DFT results

GGA-PBE gives trigonal ordered Si0.5Sn0.5 in P3m1, #156 a unit-cell parameter a of 4.286 Å, a unit-cell parameter c of 14.01 Å, a calculated density of 4.376 g/cm³, an average nearest-neighbor distance ⟨d_NN⟩ of 2.557 Å, a smallest first-neighbour distance of tin of 2.623 Å and a maximum first-shell Sn–neighbour separation r_max of 2.880 Å.
r²SCAN predicts that Au5CuSn6 in P-3m1 (-1.6% biaxial strain in the (0001) plane) has a unit-cell parameter a of 4.256 Å, a unit-cell parameter c of 16.64 Å, a calculated density of 11.20 g/cm³, an average nearest-neighbor distance ⟨d_NN⟩ of 2.762 Å, a smallest first-neighbour distance of gold of 2.608 Å and a maximum first-shell Au–neighbour separation r_max of 2.857 Å.
GGA-PBEsol predicts that orthorhombic TaAlS4 in Cmmm, #65 (-2% strain applied along the [100] axis) has a unit-cell parameter a of 7.850 Å, a b of 8.447 Å, a unit-cell parameter c of 3.463 Å, a calculated density of 4.862 g/cm³, an average nearest-neighbor distance ⟨d_NN⟩ of 2.359 Å and a smallest first-neighbour distance of sulfur of 2.303 Å.
DFT-LDA predicts that CaZn2Sb2 in P-3m1 (+1.5% biaxial strain in the (0001) plane) has a unit-cell parameter a of 4.435 Å, a unit-cell parameter c of 7.161 Å, a calculated density of 5.641 g/cm³, an average nearest-neighbor distance ⟨d_NN⟩ of 2.766 Å, a smallest first-neighbour distance of zinc of 2.670 Å and a maximum first-shell Zn–neighbour separation r_max of 2.736 Å. When unstrained CaZn2Sb2 (P-3m1) is measured, a = 4.441, c = 7.464 Å (diffraction).
GGA-PBEsol gives orthorhombic Ni3Ru3Fe2 in Pmmm, #47 (-1.2% strain applied along the [010] axis) a unit-cell parameter a of 3.584 Å, a b of 3.572 Å, a unit-cell parameter c of 7.315 Å, a calculated density of 10.48 g/cm³, an average nearest-neighbor distance ⟨d_NN⟩ of 2.530 Å and a smallest first-neighbour distance of nickel of 2.530 Å.
PBE+D3(BJ) predicts that SeO2 in Pmc21 has a unit-cell parameter a of 5.154 Å, a b of 4.551 Å, a unit-cell parameter c of 7.542 Å, a calculated density of 4.166 g/cm³, an average nearest-neighbor distance ⟨d_NN⟩ of 1.705 Å and a smallest first-neighbour distance of selenium of 1.640 Å. In the lab, SeO2 (selenolite, tetragonal, P42/mbc) shows a density of 4.161 g/cm³ (299 K, X-ray diffraction).
GGA-PBEsol gives TiRuIrAl in P4mm (at 9 GPa) a unit-cell parameter a of 3.002 Å, a unit-cell parameter c of 5.925 Å, a calculated density of 11.45 g/cm³, an average nearest-neighbor distance ⟨d_NN⟩ of 2.570 Å, a smallest first-neighbour distance of iridium of 2.594 Å and a maximum first-shell Ir–neighbour separation r_max of 3.002 Å.
GGA-PBEsol gives monoclinic NiFeB2 in P21/m, #11 a unit-cell parameter a of 3.925 Å, a b of 3.017 Å, a unit-cell parameter c of 5.200 Å, a calculated density of 7.349 g/cm³, an average nearest-neighbor distance ⟨d_NN⟩ of 1.945 Å and an angle between the a and c axes of the conventional cell of 91.60 °.